Computed values

When A15 IrMo<sub>3</sub> is calculated with DFT-r2SCAN, the ΔE<sub>f</sub> is -0.1 eV per atom. We ran DFT-HSE06 on RuAgCu2 in P2/m (+3.6% biaxial strain in the (001) plane) and found that its near-Fermi-level density of states (DOS, window half-width ≈ 0.2 eV) is 0.247 states/eV per atom and its ⟨v<sub>F</sub>⟩ is 8.471 10⁵ m/s. We ran MACE-MPA-0 (machine-learned potential) on Sr4MgO5 in I4/m and found that its average volume per atom is 16 Å^3/atom. We ran DFT-HSE06 on rutile SnO2 in P42/mnm (+3% biaxial strain in the (100) plane, other dimensions held) and found that its average nearest-neighbor distance is 2.101 angstrom, its shortest Sn nearest-neighbour distance is 2.101 angstrom and its longest Sn bond length in the first coordination shell is 2.102 angstrom. When orthorhombic Sc<sub>4</sub>AsTe<sub>3</sub> in Cmmm is calculated with OFR2 (remark: doubtful: it includes the strain energy of another functional's geometry), the ΔE<sub>f</sub> is -1.3 eV per atom. We ran DFT-PBEsol on orthorhombic FeCaOTe in Cmcm and found that its total magnetic moment per atom is 0.0 μB/atom. When monoclinic PtCoSe<sub>4</sub> in P2/m is calculated with DFT-r2SCAN, the calculated VBM–CBM gap is 0.0 eV. We ran DFT-HSE06 on hexagonal ZrMoV<sub>2</sub>N<sub>4</sub> in P-6m2 and found that its bulk modulus B<sub>0</sub> is 327 GPa. When orthorhombic Cu<sub>2</sub>K<sub>4</sub>AsSb in Amm2 (-2% uniaxial deformation along [100]) is calculated with rev-vdW-DF2, the calculated VBM–CBM gap is 1.1 eV. When cubic GaYBr<sub>6</sub> in Fm-3m is calculated with DFT-HSE06, the calculated VBM–CBM gap is 2.0 eV. When rhombohedral Ga<sub>2</sub>InBSb<sub>4</sub> in R3m is calculated with LAK (remark: doubtful: it includes the strain energy of another functional's geometry), the ΔE<sub>f</sub> is 0.0 eV per atom. We ran SevenNet-0 (machine-learned potential) on trigonal PtRu<sub>7</sub>W<sub>2</sub> in P3m1 and found that its softest optical mode frequency at q = 0 (negative if unstable) is 21.67 cm^-1. When SnZn5S3TeSe2 in Cm is calculated with DFT-r2SCAN, the mean distance between the zinc site and the 6 closest atoms is 2.918 angstrom. We ran PET-OMat-S (machine-learned potential) on Fe4ZnGaN2 in P-6m2 (remark: doubtful: it relaxed to a cell whose proportions differ from the given one's by over 8%; without LO-TO splitting) and found that its maximum zone-center phonon frequency (no LO-TO splitting) is 546 cm^-1. We ran HSEsol on monoclinic C<sub>3</sub>H<sub>3</sub>BrN<sub>2</sub>O<sub>3</sub> in P2<sub>1</sub>/m (-0.5% isotropic strain within the (100) plane) and found that its calculated minimum vertical band gap is 4.266 eV. We ran DFT-r2SCAN on cubic Ag<sub>7</sub>Cu in Fm-3m and found that its calculated VBM–CBM gap is 0.0 eV. We ran r2SCAN+SOC on NbMoWPt2Si6 in P1 (P1 order with 0% unlike pairs) (remark: doubtful: it includes the strain energy of another functional's geometry) and found that its E − E(Cm ordering) is -2.021 meV per atom. When cubic Ag<sub>3</sub>SO<sub>4</sub>F in P-43m (-2.4% isotropic strain within the (001) plane) is calculated with DFT (LDA), the calculated VBM–CBM gap is 0.5 eV. When orthorhombic Hg<sub>3</sub>MgSe<sub>3</sub>Te in Pmm2 is calculated with DFT-HSE06 (remark: doubtful: it includes the strain energy of another functional's geometry), the ΔE<sub>f</sub> is -0.3 eV per atom. We ran AM05 on orthorhombic Ge<sub>3</sub>SeTe<sub>2</sub> in Immm and found that its calculated VBM–CBM gap is 0.1 eV. As measured, TaN (P-62m) has a volume of 11.34 Å³/atom (diffraction). When TaN in P-62m is calculated with PET-MAD-S 1.6 (machine-learned potential), the average volume per atom is 11 Å^3/atom. We ran DFT-r2SCAN on hexagonal TaTi<sub>5</sub> in P-62m (-2.4% uniaxial deformation along [0001]) and found that its near-Fermi-level density of states (DOS, window half-width ≈ 0.2 eV) is 1.335 states/eV per atom, its strain energy per atom is 5.615 meV per atom and its σ (uniaxial, tension positive) is -4.369 GPa. We ran PBEsol+SOC on CrC2 in P6/mmm (on the lattice of CrB2) and found that its near-Fermi-level density of states (DOS, window half-width ≈ 0.2 eV) is 0.631 states/eV per atom, its largest local spin magnetic moment μ<sub>spin</sub> is 2.042 μB and its max. abs. orbital moment on a single atom is 0.027 μB. When Cu2BiScSe4 in I-42m is calculated with vdW-DF3-opt2, the calculated VBM–CBM gap is 0.7 eV.